Calculated properties

In the lab, unstrained InVO4 (Cmcm) shows a highest zone-centre phonon of 918 cm⁻¹ (Raman). wolframite-type indium vanadate (+3% biaxial strain in the (001) plane) was studied in DFT-r2SCAN (remark: without LO-TO splitting), where its highest-frequency Γ mode without LO–TO splitting equals 796 cm^-1.
Within DFT-r2SCAN, Ta2Co3Al (Cmmm) (remark: without LO-TO splitting) is found to have a highest-frequency Γ mode without LO–TO splitting of 396 cm^-1.
LaCuAl₂Ga (I4mm, #107) (+3% biaxial strain in the (001) plane) was studied in DFT-HSE06 (remark: without LO-TO splitting), where its highest-frequency Γ mode without LO–TO splitting equals 276 cm^-1.
Within optB88-vdW, Ag2Zn (I4/mmm) (+2.4% biaxial strain in the (100) plane) (remark: doubtful: the differences between the cells may be largely numerical noise or rounding; without LO-TO splitting) is found to have a highest-frequency Γ mode without LO–TO splitting of 165 cm^-1.
Within DFT (LDA), ordered InP₀.₂₅As₀.₇₅ (I4̄2m, #121) (remark: without LO-TO splitting) is found to have a highest-frequency Γ mode without LO–TO splitting of 310 cm^-1.
Sc2HfGaC (P4/mmm) was studied in DFT-HSE06 (remark: without LO-TO splitting), where its highest-frequency Γ mode without LO–TO splitting equals 600 cm^-1.
RbSrAs (P4/nmm, #129) was studied in DFT-r2SCAN (remark: without LO-TO splitting), where its highest-frequency Γ mode without LO–TO splitting equals 158 cm^-1.
Within r²SCAN+D3(BJ)-ATM, RbAgBr₂ (P4/nmm, #129) (on the lattice of CsAgBr2) (remark: without LO-TO splitting) is found to have a highest-frequency Γ mode without LO–TO splitting of 156 cm^-1.
Within vdW-DF2, LuSi (lutetium monosilicide) (Cmcm, #63) (remark: without LO-TO splitting) is found to have a highest-frequency Γ mode without LO–TO splitting of 306 cm^-1.
ScZrTaO₆ (P4₂nm, #102) was studied in DFT-PBEsol (remark: without LO-TO splitting), where its highest-frequency Γ mode without LO–TO splitting equals 817 cm^-1.
Within PET-OMAD-S (machine-learned potential), PtAlGe (F4̄3m, #216) (remark: without LO-TO splitting) is found to have a highest-frequency Γ mode without LO–TO splitting of 257 cm^-1.
Within MACE-MPA-0+D3(BJ) (machine-learned potential), ZnIn₂SnN₄ (I4̄, #82) (remark: without LO-TO splitting) is found to have a highest-frequency Γ mode without LO–TO splitting of 600 cm^-1.
SrSn₂Sb₂ (R3̄m, #166) was studied in PET-OMat-S (machine-learned potential) (remark: without LO-TO splitting), where its highest-frequency Γ mode without LO–TO splitting equals 155 cm^-1.
Within DFT-PBEsol, MgCd₅S₆ (Cm, #8) (-2.4% biaxial strain in the (010) plane) (remark: without LO-TO splitting) is found to have a highest-frequency Γ mode without LO–TO splitting of 348 cm^-1.
Within DFT-PBEsol, Pt₂Au₃ (R3̄m, #166) (remark: without LO-TO splitting) is found to have a highest-frequency Γ mode without LO–TO splitting of 167 cm^-1.
Within DFT-HSE06, Ba₂CuZn (R3m, #160) (remark: without LO-TO splitting) is found to have a highest-frequency Γ mode without LO–TO splitting of 136 cm^-1.
Within DFT-r2SCAN, ZnSnN₂ (zinc tin nitride) (R3m, #160) (remark: without LO-TO splitting) is found to have a highest-frequency Γ mode without LO–TO splitting of 642 cm^-1.
Within HISS, CrB-type vanadium monoboride (Cmcm, #63) (-1.6% uniaxial strain along [010]) (remark: without LO-TO splitting) is found to have a highest-frequency Γ mode without LO–TO splitting of 814 cm^-1.
Within r²SCAN+D3(BJ), AsOF (Pna21) (remark: without LO-TO splitting) is found to have a highest-frequency Γ mode without LO–TO splitting of 804 cm^-1.
In3Ga5P2As6 (R3m) (at 3 GPa) was studied in DFT-PBEsol (remark: without LO-TO splitting), where its highest-frequency Γ mode without LO–TO splitting equals 364 cm^-1.
As measured, unstrained GaP (zinc blende, F-43m) has a highest zone-centre phonon of 367 cm⁻¹ (Raman spectroscopy). Within DFT-r2SCAN, wurtzite GaP (P63mc) (+3% biaxial strain in the (11-20) plane) (remark: without LO-TO splitting) is found to have a highest-frequency Γ mode without LO–TO splitting of 349 cm^-1.
Sc₂SiTe (R3̄m, #166) (+2% biaxial strain in the (10-10) plane, other dimensions held) was studied in DFT-r2SCAN (remark: without LO-TO splitting), where its highest-frequency Γ mode without LO–TO splitting equals 303 cm^-1.
IrSnTe₄ (C2/m, #12) (+1.5% uniaxial strain along [001]) was studied in DFT-r2SCAN (remark: without LO-TO splitting), where its highest-frequency Γ mode without LO–TO splitting equals 165 cm^-1.
Within DFT-r2SCAN, Cs3Li3P2 (R-3m) (on the lattice of Cs3Li3As2) (remark: without LO-TO splitting) is found to have a highest-frequency Γ mode without LO–TO splitting of 493 cm^-1.
Sb₃AlNAs₃ (Cm, #8) (+1.5% biaxial strain in the (001) plane) was studied in DFT-PBEsol (remark: without LO-TO splitting), where its highest-frequency Γ mode without LO–TO splitting equals 660 cm^-1.
Within DFT-PBEsol, beta-tungsten (+1% uniaxial strain along [110], other dimensions held) (remark: without LO-TO splitting) is found to have a highest-frequency Γ mode without LO–TO splitting of 251 cm^-1.
Within DFT-PBEsol, Co₂MnNiB₂ (Fmm2, #42) (remark: without LO-TO splitting) is found to have a highest-frequency Γ mode without LO–TO splitting of 562 cm^-1.
Within r²SCAN+rVV10, Si₃Te₄ (R3̄m, #166) (remark: without LO-TO splitting) is found to have a highest-frequency Γ mode without LO–TO splitting of 323 cm^-1.
Within DFT-PBEsol, Rb2WO2F4 (C2/m) (remark: without LO-TO splitting) is found to have a highest-frequency Γ mode without LO–TO splitting of 850 cm^-1.
Na₃InP₂ (Ibam, #72) (-3% biaxial strain in the (001) plane) was studied in DFT-PBEsol (remark: without LO-TO splitting), where its highest-frequency Γ mode without LO–TO splitting equals 292 cm^-1.
Within SevenNet-0 (machine-learned potential), Ca₃Sn₂PbTe₆ (C2/m, #12) (remark: without LO-TO splitting) is found to have a highest-frequency Γ mode without LO–TO splitting of 126 cm^-1.
Zn2SnGeN4 (I-4) (-0.5% uniaxial strain along [001]) was studied in DFT-PBEsol (remark: without LO-TO splitting), where its highest-frequency Γ mode without LO–TO splitting equals 698 cm^-1.